Simulation summary

Calculations on Pd6PtFe (P4/mmm) with EAM (force field) yield a shear modulus (Hill average) of 60.15 GPa, a Young's modulus (Hill average) of 164.1 GPa, an elastic constant C11 of 251.4 GPa, an elastic constant C12 of 178.1 GPa, an elastic constant C13 of 177.2 GPa and an elastic constant C33 of 242.5 GPa.

Calculations on AlGaB2N4 (Amm2) (ε = +2% along [100], all other strain components zero) with HSE06@PBE yield a calculated band gap of 4.5 eV.

Experiment gives Ga2O3 (alpha (corundum, rhombohedral), R-3c) an electron mass of 0.316 m_e (film, along c, infrared ellipsometry). Calculations on α-gallium oxide (R-3c) (uniaxial [1-100] strain of -0.75%) with LDA yield a mean electron effective mass of 0.24 m_e.

Calculations on Mn2IrBa3O9 (R3m) (ε_biax = -4.5% in the (0001) plane) with SCAN yield a largest spin moment on one atom of 2.574 μB.